Simulation summary

With optB88-vdW, we obtain for B11 TiAg (P4/nmm) a density of states within about 0.2 eV of the Fermi energy of 0.517 states/eV per atom and an average band velocity magnitude at E$_{F}$ of 3.750 10⁵ m/s. Calculations on hexagonal Fe$_{3}$Sn (applied [11$\bar{2}$0]–[0001] shear of +5.4%) with HISS yield a density of states within about 0.2 eV of the Fermi energy of 0.294 states/eV per atom, a spin polarization near E$_{F}$ of -25.09 %, a largest on-site spin moment of 3.127 μ_B, a strain-induced change in total energy of -40.57 meV/atom and a τ$_{shear}$ of 3.744 GPa. Experiment gives unstrained Fe3Sn (P63/mmc) an ordered moment of 2.27 μB (single crystal, for Fe, 2 K, SQUID saturation magnetisation per Fe). With DFT (LDA), we obtain for tetragonal NbAuIn$_{2}$ (No. 123) (constrained to the NbCuIn$_{2}$ lattice) a density of states within about 0.2 eV of the Fermi energy of 0.357 states/eV per atom and an average band velocity magnitude at E$_{F}$ of 4.688 10⁵ m/s. With DFT-HSE06, we obtain for hexagonal AgHfZn$_{4}$ (No. 191) (constrained to the MgHfZn$_{4}$ lattice) a density of states within about 0.2 eV of the Fermi energy of 0.339 states/eV per atom. With DFT (LDA), we obtain for tetragonal LaY$_{2}$HfO (No. 123) a density of states within about 0.2 eV of the Fermi energy of 0.921 states/eV per atom. Calculations on monoclinic ordered Zr$_{0.25}$Ti$_{0.75}$Si (No. 8) (+2% axial strain in the [100] direction) with WC yield a density of states within about 0.2 eV of the Fermi energy of 0.377 states/eV per atom, a strain-induced change in total energy of 3.023 meV/atom and a stress along the uniaxial loading direction (positive for tension) of 3.132 GPa. Calculations on L10 NbIr with vdW-DF-cx yield a density of states within about 0.2 eV of the Fermi energy of 0.817 states/eV per atom and an average band velocity magnitude at E$_{F}$ of 6.177 10⁵ m/s. Calculations on CdRhNiHg (F-43m) with HISS yield a density of states within about 0.2 eV of the Fermi energy of 0.149 states/eV per atom, a Hill shear modulus of 55.65 GPa, a Young's modulus E in the Hill approximation of 148.4 GPa, an elastic stiffness constant C$_{11}$ of 189.3 GPa, an elastic stiffness constant C$_{12}$ of 128.0 GPa and an elastic stiffness constant C$_{44}$ of 82.93 GPa. With DFT (LDA), we obtain for Rh (P63/mmc) (+1% biaxial strain in the (0001) plane) a density of states within about 0.2 eV of the Fermi energy of 1.449 states/eV per atom, an average band velocity magnitude at E$_{F}$ of 4.182 10⁵ m/s, a strain-induced change in total energy of 5.215 meV/atom and a mean biaxial stress (tension positive) of 5.776 GPa. With r2SCAN+D3(BJ), we obtain for AgGaSSe (R3m) a density of states within about 0.2 eV of the Fermi energy of 0.467 states/eV per atom. Calculations on tetragonal Ba$_{2}$As (No. 139) (biaxially strained by +3% in the (100) plane, cell otherwise fixed) with DFT (LDA) yield a density of states within about 0.2 eV of the Fermi energy of 0.668 states/eV per atom. Calculations on trigonal ordered Ga$_{1.5}$Al$_{0.5}$NSb (No. 156) with rVV10 yield a density of states within about 0.2 eV of the Fermi energy of 0.253 states/eV per atom. Calculations on tetragonal Rh$_{2}$Al$_{3}$ (No. 139) with DFT-PBEsol yield a density of states within about 0.2 eV of the Fermi energy of 0.558 states/eV per atom, a free-carrier plasma energy averaged over all directions of 4.287 eV, an in-plane Drude plasma frequency of 4.944 eV, an ω$_{p}$ ∥ c of 2.502 eV, a direction-averaged ρλ of 11.08 10⁻¹⁶ Ω m² and an ab-plane ρ × λ of 8.373 10⁻¹⁶ Ω m². With DFT-r2SCAN, we obtain for trigonal PtAu$_{2}$ (No. 164) a density of states within about 0.2 eV of the Fermi energy of 0.389 states/eV per atom and an average band velocity magnitude at E$_{F}$ of 8.705 10⁵ m/s. With DFT (LDA), we obtain for tetragonal Y$_{4}$PdZn (No. 123) a density of states within about 0.2 eV of the Fermi energy of 1.209 states/eV per atom. With DFT-HSE06, we obtain for orthorhombic BaAgAl$_{2}$Si (No. 44) (constrained to the BaMgAl$_{2}$Si lattice) a density of states within about 0.2 eV of the Fermi energy of 0.252 states/eV per atom.